{"formula": "Zr6PdSe2", "sg": "P-62m", "xc": "PET-OMat-S (machine-learned potential)", "volume [Å³ per atom]": 20.3}
{"formula": "NbWPtCu", "sg": "Pmm2", "xc": "DFT (PBEsol)", "volume [Å³ per atom]": 14.8}
{"formula": "Ni7Ge", "sg": "Fm-3m", "xc": "DFT (PBEsol)", "calculated band gap [eV]": 0.00}
{"formula": "Cd6Si2NF", "sg": "Fm-3m", "xc": "LAK", "remark": "doubtful: it includes the strain energy of another functional's geometry", "energy of formation [eV per atom]": 0.23}
{"formula": "Ag2TiN2", "sg": "P-3m1", "xc": "r²SCAN+SOC", "energy of formation [eV per atom]": -0.34}
{"formula": "MoCo3Si2", "sg": "P4/mmm", "xc": "DFT (r2SCAN)", "volume [Å³ per atom]": 11.2}
{"formula": "NiTaF6", "sg": "Fm-3m", "xc": "DFT (PBEsol)", "remark": "doubtful", "energy of formation [eV per atom]": -2.51}
{"formula": "Cd2ZnSe2Te", "sg": "I-4m2", "xc": "DFT-LDA", "energy of formation [eV per atom]": -0.49}
{"formula": "Au2HgSiSe4", "sg": "I-42m", "xc": "MACE-MPA-0 (machine-learned potential)", "energy of formation [eV per atom]": -0.15}
{"formula": "ordered In0.6Al0.4P", "sg": "P4/mmm", "xc": "DFT (PBEsol)", "volume [Å³ per atom]": 20.1}
{"formula": "VCrO2", "sg": "R-3m", "xc": "DFT (PBEsol)", "remark": "not the ground state", "density [g/cm³]": 5.548, "mean distance to the nearest neighbour [Å]": 1.918, "lattice constant a [Å]": 2.748, "lattice constant c [Å]": 18.52, "mean distance from the Cr site to its 2 nearest neighbours [Å]": 1.896}
{"formula": "In3GaPAs3", "sg": "Cm", "xc": "DFT (PBEsol)", "energy of formation [eV per atom]": -0.21}
{"formula": "Y2Ga2Se", "sg": "R-3m", "case": "+1.5% (0001) biaxial strain", "xc": "DFT (r2SCAN)", "volume [Å³ per atom]": 22.7}
{"formula": "ordered SnS1.5Te0.5", "sg": "P3m1", "xc": "vdW-DF3-opt2", "energy of formation [eV per atom]": -0.36}
{"formula": "Ta3VCrN5", "sg": "R3m", "xc": "HISS", "volume [Å³ per atom]": 10.1}
{"formula": "GeBiSbS4", "case": "atomically thin sheet", "xc": "hybrid DFT (HSE06)", "mean distance to the nearest neighbour [Å]": 2.568, "height between the outermost atoms [Å]": 10.36, "lattice constant a [Å]": 3.856, "lattice constant b [Å]": 6.785, "mean distance from the S site to its first shell of neighbours [Å]": 2.847}
{"formula": "SrCu4Sn2", "sg": "I4/mcm", "case": "+1.2% (001) biaxial strain", "xc": "HSE12s", "volume [Å³ per atom]": 19.4}
{"formula": "TiMoRuIr5", "sg": "Pmm2", "xc": "DFT (r2SCAN)", "energy of formation [eV per atom]": -0.53}
{"formula": "CdAl4Sb4O", "sg": "R3m", "xc": "SevenNet-0 (machine-learned potential)", "remark": "without LO-TO splitting", "top optical phonon [cm⁻¹]": 606}
{"formula": "MnSnPAs", "sg": "I212121", "xc": "HSE12s", "remark": "not the ground state; doubtful: the result may owe much to the strain of another method's geometry", "calculated band gap [eV]": 0.00}
{"formula": "Sc2GeN", "sg": "P6_3/mmc", "xc": "MACE-MPA-0 (machine-learned potential)", "shear modulus (Hill average) [GPa]": 70.60, "Young's modulus (Hill average) [GPa]": 176.1, "elastic constant C11 [GPa]": 198.2, "elastic constant C12 [GPa]": 66.50, "elastic constant C13 [GPa]": 73.59, "elastic constant C33 [GPa]": 222.5}
{"formula": "BaSr2CaSb2O", "sg": "I4mm", "xc": "MACE-MPA-0 (machine-learned potential)", "lowest optical phonon at the zone centre (negative if imaginary) [cm⁻¹]": 50.40}
{"formula": "CoPdNi", "sg": "Imm2", "case": "-1.6% biaxial strain in the (001) plane", "xc": "DFT (PBEsol)", "longest distance from Co to its first shell of neighbours [Å]": 2.807, "strain normal to the (001) plane [%]": 1.634}
{"formula": "BiInSb2Te6", "sg": "C2", "case": "ordered C2 structure with 54% unlike-atom pairs", "xc": "PET-OMAD-S (machine-learned potential)", "volume [Å³ per atom]": 31.0}
{"formula": "ordered Cd0.125Zn0.875", "sg": "Fm-3m", "xc": "DFT (PBEsol)", "energy of formation [eV per atom]": 0.07}
{"formula": "In2Al4PSb5", "sg": "Cm", "case": "-3.6% biaxial (001) strain at constant perpendicular cell length", "xc": "DFT (r2SCAN)", "remark": "doubtful: two programs disagree under PBEsol", "energy relative to the unstrained cell [meV/atom]": 35.42}
{"formula": "ordered Bi2S1.5Te1.5", "sg": "Cm", "case": "-1.5% (0001) biaxial strain", "xc": "r²SCAN+D3(BJ)", "calculated smallest direct gap [eV]": 0.628, "experiment": "unstrained Bi2S1.5Te1.5 (alloy, R-3m): band gap = 0.2 eV (ARPES at 10-80 K)"}
{"formula": "Fe13Co2", "sg": "C2/m", "xc": "PET-OMat-S (machine-learned potential)", "energy of formation [eV per atom]": -0.02}
{"formula": "MnFe3Ga4", "sg": "R3", "xc": "PET-OMat-S (machine-learned potential)", "bulk modulus [GPa]": 114}
{"formula": "Ca2GeSe4", "sg": "P2_1/m", "xc": "DFT (PBEsol)", "mean electron mass [electron masses]": 0.51}
{"formula": "Hf5VC6", "sg": "C2/m", "xc": "SevenNet-0 (machine-learned potential)", "energy of formation [eV per atom]": -0.84}
{"formula": "FePt4Ni4", "sg": "I4/mmm", "xc": "DFT (PBEsol)", "net moment [μB per atom]": 0.76}